DFT results

Formula  Space group  Method  Remark  Formation energy from the elements [eV per atom]  experiment
Pb9Te2Se  C2/m  MACE-MPA-0 (machine-learned potential)  -  -0.07  -
Hf4PtPd intermetallic  P4/mmm  r2SCAN  -  -0.66  -
cesium yttrium indium bromide (CsYIn2Br6)  R3  MACE-MPA-0 (machine-learned potential)  -  -1.56  -
SnGe3S8  C2/m  r2SCAN+D3(BJ)  -  -0.40  -
CuLi4NCl2  Immm  PBEsol  -  -1.08  -
ordered Ba0.5Ca0.5Au  P4/mmm  PBEsol  -  -0.69  -
yttrium scandium gallium nitride (YSc2GaN4)  Pmmm  RPA@r2SCAN  -  -1.49  -
BaSrPdGa intermetallic  R3m  vdW-DF2  -  -0.58  -
LiYNa2I5Br  P1  HSE06  -  -1.62  -
SnInTlHgBr4  Cm  PBEsol  -  -0.73  -
ordered CdSe0.75Te0.25  Cmmm  HSE06  -  -0.53  -
scandium aluminum nitride (ScAl2N3)  I-4m2  r2SCAN  -  -1.65  -
Zn4Au4InMgBa2  C2/m  HSE06  -  -0.47  -
yttrium niobium boride (YNb2B6)  P6/mmm  OFR2  -  -0.73  -
MoWFe8  Cmmm  PET-OMat-S (machine-learned potential)  -  0.04  -
Al2Pt intermetallic  I4/mcm  SCAN+rVV10  doubtful: it includes the strain energy of another functional's geometry  -0.93  Al2Pt (Fm-3m): formation enthalpy -252 kJ/mol, or -0.8706 eV/atom (quoted from the de Boer and Pretorius compilations)